Simulation summary

| crystal | symmetry | system | expt. | theory | result |
|---|---|---|---|---|---|
| HgCd4SSe4 | No. 160 | - | - | SOGGA | E_f -0.45 eV atom⁻¹ |
| Sr6As3P | Cm | - | - | PBEsol | mean P–neighbor distance (8 nearest neighbors) 3.210 Å; mean As–neighbor distance (8 nearest neighbors) 3.234 Å |
| ScInS3 | No. 11 | uniaxial strain ∥ [010]: -0.75% | - | HSE06+D3 | lattice parameter a 6.485 Å; lattice parameter b 3.818 Å; c 10.06 Å; crystallographic density Dx 3.453 g/cm^3; average nearest-neighbour interatomic distance 2.461 Å; minimum distance from In to its nearest neighbors 2.381 Å |
| Cu2Sn3 | No. 164 | - | - | HSE06 | volume 21.4 A^3/atom |
| Ca3Be2Cu2As4 | No. 164 | - | - | r2SCAN | crystallographic density Dx 4.473 g/cm^3; average nearest-neighbour interatomic distance 2.512 Å; lattice parameter a 4.057 Å; c 14.72 Å; average nearest-neighbor distance at the 7-coordinate Be site 2.601 Å |
| Cd3HgTe4 | No. 160 | pressure: 0.5 GPa | - | PET-MAD-S 1.6 (machine-learned potential) | volume 34.8 A^3/atom |
| Ta2NbRe | No. 225 | - | - | TPSS | volume 16.9 A^3/atom |
| V2MoO8 | Cmm2 | -0.75% uniaxial strain along [010] | unstrained V2MoO8 (Cmm2): volume 13.18 Å³/atom (diffraction) | MACE-MPA-0 (machine-learned potential) | volume 14.1 A^3/atom |
| Sn2S2SeTe | No. 156 | uniaxial strain ∥ [1-100]: -1% | - | r²SCAN+rVV10 | electronic density of states near the Fermi level (within about 0.2 eV) 0.189 states/eV per atom |
| BaZnGa3 | No. 107 | - | - | PBEsol | E_f -0.43 eV atom⁻¹ |
| HfTiNb2Se8 | No. 12 | - | - | optB88-vdW | volume 23.5 A^3/atom |
| NbRhIr2 | No. 123 | at the lattice parameters of NbRhCo2 | - | HSE06 | electronic density of states near the Fermi level (within about 0.2 eV) 0.241 states/eV per atom; average band velocity magnitude at EF 9.114 10⁵ m/s |